Simulation summary

compound & symmetry & system & theory & remark & result & measured \\
\hline
orthorhombic BaTeSe & Fmmm & -1% isotropic strain within the (010) plane & PET-OMat-S (machine-learned potential) & - & strain energy E$_s$ 1.802 meV per atom; average in-plane stress (σ$_{xx}$ + σ$_{yy}$)/2 (tensile > 0) -0.804 GPa & - \\
tetragonal YOCl & P4/nmm & +4.5% biaxial strain in the (110) plane & GGA-PBE & - & a-axis length 3.954 Å; unit-cell parameter c 7.061 Å; calculated density 4.232 g/cm3; average nearest-neighbor distance ⟨d$_{NN}$⟩ 2.528 Å; smallest first-neighbour distance of oxygen 2.264 Å; maximum first-shell bond length around oxygen 2.264 Å & unstrained YOCl (PbFCl type, P4/nmm): a = 3.89, c = 6.59 Å \\
hexagonal Co$_2$PBr & P$\bar{6}$m2 & -1% isotropic strain within the (0001) plane & GGA-PBE & - & lowest q = 0 optical phonon frequency ν$_{opt}$ (minus sign if imaginary) 31.82 cm-1 & - \\
triclinic NaV$_4$Mn$_3$O$_{12}$ & P$\bar{1}$ & - & PBE+U & - & magnetization M 0.90 μB/atom & - \\
orthorhombic BaSrZr$_2$O$_6$ & Amm2 & - & GGA-PBEsol & - & V/N 14.4 Å³/atom & - \\
orthorhombic WMoSiN & Pmm2 & - & GGA-PBEsol & - & density of electronic states g(E) within roughly 0.2 eV on either side of the Fermi level 0.433 states/eV per atom; Fermi-surface average of v$_F$ 3.721 10⁵ m/s & - \\
triclinic Na$_5$H$_7$Se$_4$O$_{18}$ & P$\bar{1}$ & - & PET-OMat-S+D3(BJ) (machine-learned potential) & - & V/N 11.9 Å³/atom & volume 11.94 Å³/atom (diffraction) \\
beta-brass (CuZn) & - & - & GGA-PBEsol & - & density of electronic states g(E) within roughly 0.2 eV on either side of the Fermi level 0.245 states/eV per atom; Drude ħω_p (rms average over x, y and z) 9.775 eV; ⟨ρλ⟩ (orientational average) 7.006 10⁻¹⁶ Ω m² & - \\
cubic strontium titanate & Pm$\bar{3}$m & [111] axis strained uniaxially by +3% & GW (G0W0 from PBE) & - & theoretical bandgap 3.06 eV & unstrained SrTiO3 (perovskite, Pm-3m): band gap 3.26 eV \\
Pb2ZnO3 & C2/m & on the lattice of Sn2ZnO3 & r²SCAN & - & CBM effective mass 0.35 mₑ & - \\
rhombohedral AlIn$_2$GaO$_6$ & R3 & - & r²SCANh & - & theoretical bandgap 3.33 eV & - \\
trigonal Pb$_2$CdS$_2$Se & P$\bar{3}$m1 & - & RPBE & - & theoretical minimum direct energy gap 0.894 eV & - \\
orthorhombic Zn$_3$SSe$_2$ & Cmc2$_1$ & -4.5% isotropic strain within the (100) plane & GGA-PBEsol & - & theoretical minimum direct energy gap 1.670 eV & - \\
PtPdSe$_2$S$_2$ & - & 2D sheet, uniaxial strain ε$_{xx}$ = +1%, x ∥ shortest lattice vector & r²SCAN & doubtful & electron affinity (EA) 4.50 eV & - \\
Mg2Zn5S6Se & R3m & - & GGA-PBE & - & formation enthalpy -0.94 eV per atom & - \\
rhombohedral ordered Sn$_{0.2}$Si$_{0.8}$C & R3m & - & GGA-PBE & - & CBM effective mass 0.39 mₑ & - \\
cubic tetramanganese nitride & Pm$\bar{3}$m & - & WC & doubtful & density of electronic states g(E) within roughly 0.2 eV on either side of the Fermi level 0.949 states/eV per atom; spin polarisation in the vicinity of the Fermi level 59.86 %; maximum local spin moment 3.002 μ_B & ordered moment 3.85 μB (ε, for Mn, 77 K, Mn I site, neutron diffraction) \\
CoCuSbP & P3m1 & +2% biaxial strain in the (11-20) plane, other dimensions held & LDA & - & theoretical bandgap 0.00 eV & - \\
cubic PdCd$_3$ & Pm$\bar{3}$m & - & GGA-PBE & doubtful & Fermi-surface average of v$_F$ 11.95 10⁵ m/s & - \\
monoclinic MnFe$_3$ & P2/m & - & WC & - & magnetization M 1.86 μB/atom & - \\
PbTiBr$_6$ & - & 2D sheet, uniaxial strain ε$_{xx}$ = +3.2%, x ∥ shortest lattice vector & GGA-PBE & - & electron affinity (EA) 5.09 eV & - \\
GeSb2Te4 & I-4m2 & - & rev-vdW-DF2 & doubtful: it includes the strain energy of another functional's geometry & formation enthalpy -0.01 eV per atom & GeSb2Te4 (phase not stated): formation enthalpy -0.136 eV/atom \\
rhombohedral Hf$_2$Mo$_2$CN$_3$ & R$\bar{3}$m & - & SCAN & doubtful: it includes the strain energy of another functional's geometry & formation enthalpy -0.85 eV per atom & - \\
beta-copper(I) chloride & - & - & LDA & - & CBM effective mass 0.18 mₑ & CuCl (cubic (Td), F-43m): electron mass 0.4 m_e (single crystal) \\
InB$_2$N$_3$ & - & 2D sheet & LDA & - & electron affinity (EA) 2.19 eV & - \\
2H-tungsten diselenide & P6$_3$/mmc & [0001] axis strained uniaxially by -2.4% & B3LYP & - & theoretical bandgap 1.70 eV & unstrained WSe2 (2H, P63/mmc): band gap 1.2 eV \\
tetragonal lithium tantalate & P4/mbm & - & GGA-PBEsol & without LO-TO splitting & highest Γ-point phonon frequency 898 cm-1 & - \\
orthorhombic Cu$_2$Co$_3$Pt & Cmmm & - & SevenNet-0 (machine-learned potential) & - & lowest q = 0 optical phonon frequency ν$_{opt}$ (minus sign if imaginary) -95.11 cm-1 & - \\
trigonal magnesium alanate & P$\bar{3}$m1 & - & rev-vdW-DF2 & - & calculated density 1.046 g/cm3; average nearest-neighbor distance ⟨d$_{NN}$⟩ 1.642 Å; a-axis length 5.228 Å; unit-cell parameter c 5.793 Å; mean Al-site bond distance (CN = 4) 1.620 Å & density 1.1 g/cm³, a = 5.195, c = 5.854 Å (trigonal) \\
monoclinic W$_3$MoSe$_4$Te$_3$S & Pm & +3.38% shear deformation between [100] and [010] & PBE+D3(BJ) & - & orientationally averaged effective hole mass (harmonic average) 1.112 mₑ; strain energy E$_s$ 5.533 meV per atom; shear component of the stress tensor 2.484 GPa & - \\
cubic K$_2$AgTlF$_6$ & Fm$\bar{3}$m & - & HSE06@PBE & - & theoretical minimum direct energy gap 1.939 eV & - \\
orthorhombic MnFe$_3$Ni$_3$Co & Pmm2 & at 6 GPa & r²SCAN & - & density of electronic states g(E) within roughly 0.4 eV on either side of the Fermi level 0.781 states/eV per atom; spin polarisation in the vicinity of the Fermi level -63.25 %; maximum local spin moment 3.375 μ_B & - \\